DFT results

Task: estimate the PET-OMAD-S+D3(BJ) (machine-learned potential) result for CdCN<sub>2</sub> in I-42d, no. 122 (+1.5% biaxial strain in the (100) plane, other dimensions held) (remark: without LO-TO splitting).
Answer: highest-frequency Γ mode without LO–TO splitting 2055 cm-1

Q: What does DFT-HSE06 give for SrLaCo<sub>2</sub>N<sub>2</sub> in P-4m2, no. 115 (remark: doubtful: a missing or small moment may come from starting with too little spin, or none; without LO-TO splitting)?
A: The highest-frequency Γ mode without LO–TO splitting is 757 cm-1.

Q: What does r²SCAN+D3(BJ) give for H<sub>2</sub>SeCl in P1, no. 1 (at 2 GPa) (remark: without LO-TO splitting)?
A: The highest-frequency Γ mode without LO–TO splitting is 2358 cm-1.

Task: estimate the DFT-PBEsol result for PtNi<sub>2</sub>Ge<sub>4</sub> in R-3m, no. 166 (remark: without LO-TO splitting).
Answer: highest-frequency Γ mode without LO–TO splitting 260 cm-1

Task: estimate the HISS result for HfZn<sub>3</sub> in Pm-3m, no. 221 (remark: without LO-TO splitting).
Answer: highest-frequency Γ mode without LO–TO splitting 195 cm-1

Q: What does DFT-PBEsol give for AgBaIrH<sub>6</sub> in F-43m, no. 216 (on the lattice of NaBaIrH6) (remark: without LO-TO splitting)?
A: The highest-frequency Γ mode without LO–TO splitting is 1991 cm-1.

When unstrained Ge3N4 (Fd-3m) is measured, the highest zone-centre phonon is 854 cm⁻¹ (polycrystal, Raman).
Q: What does DFT-PBEsol give for gamma-Ge<sub>3</sub>N<sub>4</sub> (-1% uniaxial strain along [001]) (remark: without LO-TO splitting)?
A: The highest-frequency Γ mode without LO–TO splitting is 831 cm-1.

Task: estimate the EAM (force field) result for NiCuAg<sub>3</sub> in Cm, no. 8 (at 4 GPa) (remark: without LO-TO splitting).
Answer: highest-frequency Γ mode without LO–TO splitting 201 cm-1

Q: What does DFT-PBEsol give for NiB in Pnma, no. 62 (remark: without LO-TO splitting)?
A: The highest-frequency Γ mode without LO–TO splitting is 789 cm-1.

Q: What does HSE12s give for SrNi<sub>2</sub>Sb<sub>2</sub> in P-3m1, no. 164 (remark: without LO-TO splitting)?
A: The highest-frequency Γ mode without LO–TO splitting is 221 cm-1.

Q: What does DFT-r2SCAN give for Ba<sub>2</sub>AuO<sub>2</sub>F in R-3m, no. 166 (remark: without LO-TO splitting)?
A: The highest-frequency Γ mode without LO–TO splitting is 587 cm-1.

Q: What does DFT-HSE06 give for MgFePt<sub>2</sub> in P4/mmm, no. 123 (+0.5% biaxial strain in the (001) plane) (remark: without LO-TO splitting)?
A: The highest-frequency Γ mode without LO–TO splitting is 300 cm-1.

Task: estimate the DFT-HSE06 result for Ti<sub>3</sub>TaIn<sub>2</sub> in P4/mmm, no. 123 (at 7.5 GPa) (remark: without LO-TO splitting).
Answer: highest-frequency Γ mode without LO–TO splitting 274 cm-1

Task: estimate the DFT-HSE06 result for AgTlSe<sub>2</sub> in R-3m, no. 166 (+1.2% biaxial strain in the (11-20) plane) (remark: without LO-TO splitting).
Answer: highest-frequency Γ mode without LO–TO splitting 125 cm-1

Q: What does N12 give for Be4Se3O in P-43m (+2% uniaxial strain along [110]) (remark: without LO-TO splitting)?
A: The highest-frequency Γ mode without LO–TO splitting is 667 cm-1.

Task: estimate the DFT-PBEsol result for Mo<sub>2</sub>RuNi in I4/mmm, no. 139 (remark: without LO-TO splitting).
Answer: highest-frequency Γ mode without LO–TO splitting 244 cm-1

Q: What does DFT-PBEsol give for Y<sub>2</sub>SiTe in P4/mmm, no. 123 (remark: without LO-TO splitting)?
A: The highest-frequency Γ mode without LO–TO splitting is 240 cm-1.

Task: estimate the DFT-r2SCAN result for Nb4Ni4SiGe3 in I4mm (remark: without LO-TO splitting).
Answer: highest-frequency Γ mode without LO–TO splitting 398 cm-1

Task: estimate the PET-OMat-S (machine-learned potential) result for Na<sub>2</sub>N<sub>3</sub>Br in P4/mbm, no. 127 (remark: without LO-TO splitting).
Answer: highest-frequency Γ mode without LO–TO splitting 2192 cm-1

Q: What does DFT-HSE06 give for Ba4AsSe2I in P2/m (remark: without LO-TO splitting)?
A: The highest-frequency Γ mode without LO–TO splitting is 139 cm-1.

Task: estimate the DFT-PBEsol result for Ca<sub>2</sub>Ga<sub>3</sub>Si in Cm, no. 8 (remark: without LO-TO splitting).
Answer: highest-frequency Γ mode without LO–TO splitting 262 cm-1

Q: What does DFT-r2SCAN give for MgPd<sub>5</sub> in Cmmm, no. 65 (+1.2% biaxial strain in the (001) plane) (remark: without LO-TO splitting)?
A: The highest-frequency Γ mode without LO–TO splitting is 256 cm-1.

Q: What does PET-OMAD-S+D3(BJ) (machine-learned potential) give for KSbTe<sub>2</sub> in R-3m, no. 166 (remark: without LO-TO splitting)?
A: The highest-frequency Γ mode without LO–TO splitting is 162 cm-1.

Task: estimate the DFT-r2SCAN result for FrGaO<sub>2</sub> in I-42d, no. 122 (on the lattice of FrInO2) (remark: doubtful; without LO-TO splitting).
Answer: highest-frequency Γ mode without LO–TO splitting 682 cm-1

Task: estimate the MACE-MPA-0 (machine-learned potential) result for CaRhSn in P4/nmm, no. 129 (remark: without LO-TO splitting).
Answer: highest-frequency Γ mode without LO–TO splitting 174 cm-1

As measured, BaO (Fm-3m) has a highest zone-centre phonon of 146 cm⁻¹ (infrared TO mode).
Q: What does DFT (LDA) give for BaO in P6<sub>3</sub>/mmc, no. 194 (remark: without LO-TO splitting)?
A: The highest-frequency Γ mode without LO–TO splitting is 265 cm-1.

Task: estimate the DFT-r2SCAN result for PdTl<sub>2</sub>Cl<sub>6</sub> in Fm-3m, no. 225 (remark: without LO-TO splitting).
Answer: highest-frequency Γ mode without LO–TO splitting 338 cm-1

Task: estimate the SevenNet-l3i5 (machine-learned potential) result for GaAlBi<sub>2</sub> in R3m, no. 160 (remark: without LO-TO splitting).
Answer: highest-frequency Γ mode without LO–TO splitting 193 cm-1

Q: What does DFT-r2SCAN give for IrAgCuAl in F-43m, no. 216 (remark: without LO-TO splitting)?
A: The highest-frequency Γ mode without LO–TO splitting is 280 cm-1.

Task: estimate the DFT-PBEsol result for SnCSi<sub>6</sub> in P-42m, no. 111 (remark: without LO-TO splitting).
Answer: highest-frequency Γ mode without LO–TO splitting 570 cm-1

Task: estimate the DFT-PBEsol result for WPt<sub>3</sub> in Pm-3m, no. 221 (remark: without LO-TO splitting).
Answer: highest-frequency Γ mode without LO–TO splitting 162 cm-1

Q: What does HSEsol give for LiSr<sub>2</sub>AgO<sub>4</sub> in P4/mmm, no. 123 (+1.5% uniaxial strain along [001]) (remark: without LO-TO splitting)?
A: The highest-frequency Γ mode without LO–TO splitting is 626 cm-1.